Calculated properties

Calculations on Br substituting for S in CuBiSCl2 [Cmcm] (25% Br) with PBE+D3(BJ) yield a lattice constant a of 4.269 Å, a lattice constant b of 12.14 Å, a lattice constant c of 8.651 Å, a mean distance from the doped site to its 2 nearest neighbours of 2.912 Å and a change in volume per atom of 5.484 %.

In the lab, FeCl2 (R-3m) shows a saturation moment per atom of 1.467 μB (single crystal, in a saturating field, 4.2 K, saturation magnetisation above the metamagnetic transition). Calculations on FeCl2 [R-3m] with LDA yield a net magnetic moment of 1.33 μB/atom.

Calculations on a freestanding sheet of monoclinic CdCoCl₄ (cadmium cobalt chloride) [C2/m] (1 layer thick) with rev-vdW-DF2 yield an ionization energy of 6.64 eV.

With PBEsol, we obtain for VS2 [P42/mnm] a lattice constant a of 5.659 Å, a lattice constant c of 3.125 Å, a density of 3.818 g/cm³, a mean distance to the nearest neighbour of 2.273 Å and a shortest distance between two atoms of 2.273 Å.

With HSE06, we obtain for C substituting for N (next to 3 Ge) in Ge3Si3N8 [P-6] (1 in 16) (remark: doubtful) a theoretical widest gap near the Fermi level of 1.865 eV.

Calculations on a neutral Caᵢ center in tetragonal LiCaSb (lithium calcium antimonide) [P4/nmm] (+1% biaxial strain in the (001) plane of the ordered structure, 24-atom supercell, referenced to the pure elements) with MACE-MPA-0 (machine-learned potential) yield a formation energy of 2.28 eV.

Calculations on a Mg_Ga center (site 1 of 2) in trigonal InGa₂P₃ (indium gallium phosphide) [P3m1] (substitution level 1/8) with PBEsol yield a lattice constant a of 3.955 Å, a lattice constant c of 9.786 Å, a mean distance from the doped site to its 4 nearest neighbours of 2.478 Å and a change in volume per atom of 1.261 %.

Calculations on rhombohedral GaAlAs₂ (gallium aluminum arsenide) [R3m] with r²SCAN yield a lattice constant a of 4.012 Å and a lattice constant c of 39.28 Å.